formula & space group & case & method & remark & result & experimental value \\
\hline
KGdSeS & P2/m, no. 10 & - & DFT (PBEsol) & - & hole effective mass m$_{h}$* harmonically averaged over directions 0.421 m₀; G$_{H}$ 25.83 GPa; aggregate Young's modulus Y (VRH) 63.99 GPa; maximum local spin moment 6.929 Bohr magnetons; ν$_{VRH}$ 0.239; longitudinal acoustic velocity (polycrystalline average) 4.005 km s⁻¹ & - \\
Sn$_{5}$Se$_{7}$ & C2/m, no. 12 & - & PET-OMat-S (machine-learned potential) & - & enthalpy of formation -0.38 eV/atom & - \\
Cu3NbSe4 & I-42m & - & DFT-LDA & doubtful: the gap is so narrow that the bands may be inverted & hole effective mass m$_{h}$* harmonically averaged over directions 0.546 m₀ & - \\
cubic perovskite TlNiF$_{3}$ & Pm$\bar{3}$m, no. 221 & +2% biaxial strain in the (110) plane & DFT-LDA & - & total magnetic moment per atom 0.00 μB per atom & unstrained TlNiF3 (6H, P63/mmc): saturation moment per atom 0.084 μB (77 K) \\
Sc2Cr2CSi2 & C2/m & +1% uniaxial strain along [001] & r2SCAN meta-GGA & - & maximum distance from Cr to its first-shell neighbors 1.878 angstrom; average transverse strain -0.301 % & - \\
LiTiPb$_{2}$O$_{6}$ & I4/m, no. 87 & - & DFT-LDA & doubtful: it includes the strain energy of another functional's geometry & enthalpy of formation -1.79 eV/atom & - \\
B2 strontium monosulfide & - & at 4.5 GPa & AM05 & - & V/N 22.1 A^3/atom & SrS (Fm-3m) at ambient pressure: volume 27.14 Å³/atom (diffraction) \\
Hf$_{2}$Ge$_{2}$TiO$_{10}$ & R3m, no. 160 & - & DFT (PBEsol) & doubtful & effective mass of electrons 1.78 m₀ & - \\
Hg$_{2}$Cd$_{6}$S$_{7}$Se & P3m1, no. 156 & - & TPSS & - & calculated energy gap 0.52 eV & - \\
Cs4KCuO2Te & P4/mmm & - & HSE06 hybrid DFT & - & effective mass of electrons 0.44 m₀ & - \\
ruthenium monoboride (RuB) & P$\bar{6}$m2, no. 187 & at 4.5 GPa & DFT-LDA & - & calculated energy gap 0.00 eV & - \\
GaAl$_{2}$Sb$_{3}$ & P3m1, no. 156 & P3m1 order with 33% unlike pairs & MS-B86bl & doubtful: the differences between the cells may be largely numerical noise or rounding & energy per atom referenced to the P63mc atomic arrangement 0.234 meV per atom & - \\
PtNi$_{3}$O$_{6}$ & R3, no. 146 & - & RPA@r2SCAN & not the ground state & enthalpy of formation -0.82 eV/atom & - \\
Ta$_{11}$Cr & Cmmm, no. 65 & +1.6% biaxial strain in the (001) plane & r2SCAN meta-GGA & - & electronic DOS in a window of about ±0.4 eV centered on the Fermi energy 1.211 states/eV per atom; E$_{strained}$ − E$_{unstrained}$ 5.931 meV per atom; average in-plane stress (tensile positive) 3.549 GPa & - \\
LaSO & Cmce, no. 64 & - & DFT (PBEsol) & - & V/N 18.8 A^3/atom & volume 19.43 Å³/atom (diffraction) \\
Sr$_{4}$Ga$_{6}$O$_{12}$S & I$\bar{4}$3m, no. 217 & - & DD-RSH-CAM & - & calculated smallest valence-to-conduction band gap at the same k-point 5.346 eV & - \\
MnFe$_{8}$Pt$_{3}$Pd$_{4}$ & P4mm, no. 99 & - & MACE-MPA-0 (machine-learned potential) & - & lowest zone-centre optic mode frequency (negative when imaginary) 31.93 cm⁻¹ & - \\
BaSrFe$_{2}$O$_{6}$ & P4/mmm, no. 123 & +2.25% shear strain between [001] and [100] & OFR2 & - & total magnetic moment per atom 0.73 μB per atom & - \\
Ag2FeSiS4 & Pc & spins parallel & AM05 & - & V/N 20.3 A^3/atom & - \\
BaAl$_{4}$Se$_{7}$ & C2/c, no. 15 & - & r2SCAN meta-GGA & - & effective mass of electrons 0.29 m₀ & - \\
GaAlPAs & P3m1, no. 156 & +3% biaxial strain in the (0001) plane & MS2 & - & calculated energy gap 1.11 eV & - \\
MgNiO$_{2}$ & Pmmm, no. 47 & - & r2SCAN meta-GGA & - & effective mass of electrons 1.16 m₀ & - \\
Bi2Te3-type indium sesquitelluride & - & +2.25% shear strain between [1-100] and [11-20] & rVV10 & - & electronic DOS in a window of about ±0.2 eV centered on the Fermi energy 0.317 states/eV per atom; E$_{strained}$ − E$_{unstrained}$ 1.023 meV per atom; tangential stress 0.445 GPa & - \\
AgPd$_{5}$ & C2/m, no. 12 & - & RPA@PBEsol & doubtful: it includes the strain energy of another functional's geometry & enthalpy of formation -0.01 eV/atom & - \\
YMnPdP$_{2}$ & I$\bar{4}$m2, no. 119 & on the lattice of YMnNiP2 & HSE06 hybrid DFT & - & electronic DOS in a window of about ±0.2 eV centered on the Fermi energy 0.250 states/eV per atom & - \\
Mo$_{3}$Co$_{4}$Sn$_{2}$ & P$\bar{3}$m1, no. 164 & +3.38% shear strain between [1-100] and [0001] & WC & - & electronic DOS in a window of about ±0.2 eV centered on the Fermi energy 1.149 states/eV per atom; spin polarisation near the Fermi level -29.83 %; maximum local spin moment 1.339 Bohr magnetons & - \\
K$_{2}$TiWN$_{4}$ & I$\bar{4}$, no. 82 & - & r2SCAN meta-GGA & - & a 5.750 angstrom; unit-cell parameter c 8.402 angstrom; mass density 4.374 g/cc; average nearest-neighbor distance ⟨d$_{NN}$⟩ 2.120 angstrom & - \\
ST12 germanium & - & +3% biaxial strain in the (100) plane, other dimensions held & revPBE0 & - & calculated smallest valence-to-conduction band gap at the same k-point 1.331 eV; median photon energy of the optical transitions 3.308 eV & - \\
sodium tetrathioarsenate (Na$_{3}$AsS$_{4}$) & Pmn2$_{1}$, no. 31 & - & DFT (PBEsol) & - & enthalpy of formation -0.71 eV/atom & - \\
Ir$_{3}$GaC & Pm$\bar{3}$m, no. 221 & - & r2SCAN meta-GGA & - & enthalpy of formation 0.35 eV/atom & - \\
Sc$_{4}$TiCd$_{5}$ & P4/mmm, no. 123 & +0.5% biaxial strain in the (110) plane & HSE06 hybrid DFT & - & total magnetic moment per atom 0.14 μB per atom & - \\
CuFeBi & P4/nmm, no. 129 & +0.8% uniaxial strain along [001] & HSE06 hybrid DFT & - & total magnetic moment per atom 0.92 μB per atom & - \\